DFT results

1. rock-salt zinc oxide (space group Fm-3m): PBEsol static dielectric constant κ 25.4 [experiment: ZnO (P63mc): static permittivity 8.2 (infrared value, clamped)]
2. Bi2Sb2SSe5 (space group C2/m): PBE+D3(BJ) mean interatomic distance between selenium and its 3 nearest neighbouring atoms 2.860 angstrom
3. (010) Na6ZnGe2 surface (space group C2/m), thickness t = 5.2 Å: vdW-DF DOS near E_F (about ±0.2 eV) 0.216 states/eV per atom
4. In5As4Sb (space group Cm), neutral O interstitial, 30-atom cell, from the pure elements: SevenNet-l3i5 (machine-learned potential) defect formation energy -0.64 eV
5. VFeB2 (space group Amm2): PBE length of lattice vector a 2.940 angstrom, b-axis length 3.005 angstrom, unit-cell edge length c 7.800 angstrom, crystal density 6.187 g/cm^3, mean NN distance 1.988 angstrom, shortest interatomic distance 1.784 angstrom
6. Mg2GeSiO6 (space group R3), point defect Ga_Si, 1 out of 4: LDA (remark: doubtful: it includes the strain energy of another functional's geometry) substitution energy E_sub 5.22 eV
7. (11-20) Al2AsSb surface (space group R3m), thickness t = 8.5 Å: LAK electron affinity (EA) 3.94 eV
8. tausonite (strontium titanate), point defect P_O, 1 out of 24: PBEsol total magnetic moment per cell 0.998 μ_B, largest local spin magnetic moment μ_spin 0.282 μ_B
9. (100) Ga5P2As3 surface (space group Imm2), thickness t = 7.9 Å: PBEsol (remark: doubtful: the k-points may have missed a band edge, or a crossing of bands) electron affinity (EA) 4.09 eV
10. HfSnS4 (space group Imma), point defect I_S (next to 1 Hf and 2 Sn), 1 out of 16: PBE length of lattice vector a 7.353 angstrom, b-axis length 7.590 angstrom, unit-cell edge length c 10.76 angstrom, average nearest-neighbor distance at the 3-coordinate dopant site 3.049 angstrom, change in average atomic volume 3.843 %
11. NbS2 (space group P-3m1): vdW-DF formation energy -1.24 eV per atom [experiment: NbS2 (phase not stated): formation enthalpy -356 kJ/mol (298.15 K)]
12. Zn6SeS2Te3 (space group P31m): vdW-DF-cx (remark: doubtful: it includes the strain energy of another functional's geometry) formation energy -0.51 eV per atom
13. molybdenum mononitride (MoN) (space group P6_3/mmc), neutral point defect Vac_Mo (site 2 of 2), Mo-rich chemical potentials, 32 atoms per supercell, biaxial ε_∥ = -1% in (0001): PET-MAD-S 1.6 (machine-learned potential) defect formation energy -0.15 eV
14. LiPd (space group P-6m2): PET-OMat-S (machine-learned potential) mean atomic volume 14.1 A^3/atom [experiment: volume 13.85 Å³/atom (diffraction)]
15. MoRu (space group P-6m2), (11-20) surface, 6.9 Å film: PBEsol electron work function 4.24 eV
16. YCd4SbS4 (space group P4/mmm): PBE crystal density 5.175 g/cm^3, mean NN distance 2.735 angstrom, length of lattice vector a 5.402 angstrom, unit-cell edge length c 8.670 angstrom, mean interatomic distance between sulfur and its 4 nearest neighbouring atoms 2.696 angstrom
17. Cd2TeSe (space group P-4m2): PBE Voigt–Reuss–Hill shear modulus 14.36 GPa, Hill-averaged Young's modulus 38.49 GPa, excess enthalpy over a mechanical mixture of F-43m CdTe and F-43m CdSe 13.42 meV atom⁻¹, Poisson's ratio (Voigt–Reuss–Hill average) 0.341, aggregate compressional wave velocity V_P 3.288 km s⁻¹, transverse sound velocity v_t of the polycrystalline aggregate 1.617 km s⁻¹
18. (110) W2MoSi6 surface (space group I4/mmm), thickness t = 9.1 Å: optB88-vdW (remark: doubtful: it includes the strain energy of another functional's geometry) surface energy 2.31 J/m²
19. zinc-blende mercury telluride: r2SCAN mean atomic volume 35.5 A^3/atom [experiment: volume 33.85 Å³/atom (diffraction)]
20. (010) TiWGa6 surface (space group C2/m), thickness t = 5.7 Å: r2SCAN calculated bandgap 0.00 eV
21. InS (space group P63/mmc), sheet, 4 layers: PBE+D3(BJ) mean NN distance 2.531 angstrom, z_max − z_min of the atomic positions 29.38 angstrom, average spacing between neighboring layers 8.069 angstrom
22. RuNiAl3 (space group I4mm), neutral Ru-on-Ni antisite, 25-atom cell, from the pure elements: MACE-MPA-0 (machine-learned potential) defect formation energy -0.27 eV
23. ZnCdAl4O8 (space group Amm2): PBEsol mean atomic volume 9.1 A^3/atom
24. (10-10) W2Mo surface (space group P-3m1), thickness t = 11.5 Å: LDA surface energy 3.76 J/m²
25. IrPd3 (space group Pm-3m): PBEsol DOS near E_F (about ±0.4 eV) 1.428 states/eV per atom, Voigt–Reuss–Hill shear modulus 97.57 GPa, Hill-averaged Young's modulus 259.0 GPa, ω_max(Γ) of the simulation cell 231.7 cm⁻¹, Drude plasma energy ħω_p averaged over directions 7.809 eV, ρ_0λ averaged over transport directions 4.429 10⁻¹⁶ Ω m²
26. (0001) Hf3Sb surface (space group P6_3/mmc), thickness t = 5.1 Å: PBE DOS near E_F (about ±0.2 eV) 1.134 states/eV per atom
27. (110) Ta2MoCo surface (space group Fm-3m), thickness t = 4.5 Å: rev-vdW-DF2 calculated bandgap 0.00 eV
28. beta-Ge3N4 (space group P63/m), Al substituting for Ge, 1 in 12: PBE length of lattice vector a 8.170 angstrom, unit-cell edge length c 3.117 angstrom, average nearest-neighbor distance at the 4-coordinate dopant site 1.866 angstrom, change in average atomic volume 0.268 %
29. WMoS2Te2 (space group Cm), nanosheet, number of layers: 2: LDA electron affinity (EA) 4.13 eV
30. mercury (Hg), (101) slab, about 12 Å thick, with zinc in place of the outermost mercury: WC DOS near E_F (about ±0.2 eV) 0.270 states/eV per atom
31. BaSrSi2N4 (space group Cmc2_1): revPBE+D3(BJ) (remark: doubtful: it includes the strain energy of another functional's geometry) excess enthalpy over a mechanical mixture of Cmce BaSiN2 and Cmce SrSiN2 13.15 meV atom⁻¹
32. Al2Cd (space group I4/mmm): PW91 calculated bandgap 0.00 eV